Ge7Hf24O64Si (P-42m, no. 111) | r2SCAN meta-GGA | volume 10.8 Å³/atom
MgPd2Tb2 (P4/mbm, no. 127) | BEEF-vdW | volume 23.0 Å³/atom; vs experimental value: volume = 22.13 Å³/atom (diffraction)
CaNiGa6 (P4/mmm), (102) surface | RPBE (remark: relaxed again to a volume 8% larger than its try's) | adsorption energy of H by RPBE -0.13 eV | adsorption energy of CO by RPBE -0.81 eV | adsorption energy of H less that of CO by RPBE 0.68 eV
AlB2BiO6 (R-3, no. 148), (10-17) surface plane | r2SCAN meta-GGA | surface energy 0.75 J/m2
B19 IrMo, (100) surface plane | the study of adsorption in HSE06 (starting from r2SCAN's structures) | adsorption energy of CO by HSE06 -2.205 eV
AgCu3Ti (Pnma, no. 62), no spin | r2SCAN meta-GGA | density 8.53 g/cm³ | cohesive energy 3.83 eV/atom | states at Fermi level 0.454 per eV per atom
Hf2N4Zr (C2/m, no. 12) | HSE06 hybrid DFT | calculated least direct gap 1.86 eV
CoHf2In (C2/m, no. 12) | r2SCAN+rVV10 | bulk modulus 117 GPa
O6Pb2TiZr (P4mm, no. 99), neutral missing O atom (v_O) | r2SCAN with the RPA's correction | energy of a vacancy of the most electronegative element with the RPA's correction 5.65 eV
B2Fe (Pmmn, no. 59) | r2SCAN meta-GGA | density 5.65 g/cm³ | energy above competing phases 65 meV/atom | cohesive energy 5.79 eV/atom | states at Fermi level 0.18 per eV per atom
HfMgO3 (R-3, no. 148) | G0W0 from r2SCAN (with r2SCAN's spin-orbit coupling added) | calculated least direct gap by G0W0 with spin-orbit coupling 7.59 eV | calculated excess of the least direct gap over the band gap by G0W0 with spin-orbit coupling 0.00 eV
Ac4Pt3Te (Amm2, no. 38), (104) surface plane | r2SCAN meta-GGA | surface energy 0.74 J/m2
β-OPb (Pbcm, no. 57) | HSE06 hybrid DFT | calculated least direct gap 3.16 eV; vs experimental value: OPb (P4/nmm): smallest direct gap = 2.84 eV (300 K, optical absorption)
CCaN2 (R-3m, no. 166) | the study of doping limits (r2SCAN+rVV10, against HSE06's band edges) | n-type doping limit below the conduction-band bottom -0.01 eV | p-type doping limit above the valence-band top 0.83 eV
PtSe16W7 (P1, no. 1) | HSE06 hybrid DFT | calculated band gap 0.67 eV
B2MoV (Amm2, no. 38) | r2SCAN+rVV10 | formation energy -0.75 eV/atom
HfN5Zr5 (C2/m, no. 12), (201) surface plane | DFT (PBEsol) | surface energy 2.11 J/m2
Co3Mg2Si (R-3m, no. 166) | DFT (PBEsol) | bulk modulus 142 GPa
Ga2Li2Se3Te (C2, no. 5) | G0W0 with spin-orbit coupling | calculated band gap 3.36 eV
Sc5Te3 (P6_3/mcm, no. 193) | r2SCAN+rVV10 | volume 22.5 Å³/atom
LiNbO3-type LiO3U | r2SCAN+U | shear modulus 60 GPa | Young's modulus 147 GPa
Cd2Se3Zn (Imm2, no. 44) | r2SCAN meta-GGA | shear modulus 19 GPa | Young's modulus 51 GPa
F7K3Te (Cm, no. 8) | G0W0 with spin-orbit coupling | calculated band gap 7.58 eV
As2Cd (P4_32_12, no. 96) | HSE06 hybrid DFT | calculated band gap 1.46 eV; vs experimental value: As2Cd (I4122): band gap = 1.0 eV (298 K)